NiGaSn (R-3m)
functional: r2SCAN, at 300 K with vibrations
r2SCAN volume at 300 K including vibrational effects: 17.54 A^3/atom

Au2Ti4N3 (No. 164)
functional: r2SCAN, at 300 K with vibrations
r2SCAN volume at 300 K including vibrational effects: 12.25 A^3/atom

LiFe7Co16Sn7P (F-43m)
functional: r2SCAN, at 300 K with vibrations
r2SCAN volume at 300 K including vibrational effects: 13.02 A^3/atom

MnTi2N3 (No. 164)
functional: r2SCAN, at 300 K with vibrations
r2SCAN volume at 300 K including vibrational effects: 9.63 A^3/atom

K4TeSe (No. 123)
functional: r2SCAN+rVV10, at 300 K with vibrations
r2SCAN volume at 300 K including vibrational effects: 41.67 A^3/atom

NaErPd6O8 (No. 200)
functional: r2SCAN, at 300 K with vibrations
r2SCAN volume at 300 K including vibrational effects: 11.98 A^3/atom

gallium orthovanadate (No. 12)
functional: r2SCAN, at 300 K with vibrations
r2SCAN volume at 300 K including vibrational effects: 11.49 A^3/atom

ReRuAlSi2 (I4mm)
functional: r2SCAN, at 300 K with vibrations
r2SCAN volume at 300 K including vibrational effects: 13.25 A^3/atom

Sc2Ir3Al9 (No. 15)
functional: r2SCAN, at 300 K with vibrations
r2SCAN volume at 300 K including vibrational effects: 16.03 A^3/atom

neodymium orthotantalate (No. 23)
functional: r2SCAN, at 300 K with vibrations
r2SCAN volume at 300 K including vibrational effects: 14.39 A^3/atom
observed: NdTaO4 (C2/c): volume = 13.06 Å³/atom (diffraction)

SrLa2W2ReN9 (P3c1)
functional: r2SCAN, at 300 K with vibrations
r2SCAN volume at 300 K including vibrational effects: 13.02 A^3/atom

Mo2GaB2 (No. 59)
functional: r2SCAN, at 300 K with vibrations
r2SCAN volume at 300 K including vibrational effects: 11.17 A^3/atom

trilithium niobate (No. 121)
functional: r2SCAN, at 300 K with vibrations
r2SCAN volume at 300 K including vibrational effects: 11.59 A^3/atom
observed: Li3NbO4 (C2/m): volume = 9.39 Å³/atom (20 K, diffraction)

manganese(IV) oxide (No. 61)
functional: r2SCAN, at 300 K with vibrations
r2SCAN volume at 300 K including vibrational effects: 9.64 A^3/atom
observed: MnO2 (P42/mnm): volume = 9.26 Å³/atom (diffraction)

Cs2Ba3Mo3Re2O20 (No. 88)
functional: r2SCAN, at 300 K with vibrations
r2SCAN volume at 300 K including vibrational effects: 18.57 A^3/atom

BeCoAlO4 (No. 91)
functional: r2SCAN, at 300 K with vibrations
r2SCAN volume at 300 K including vibrational effects: 8.17 A^3/atom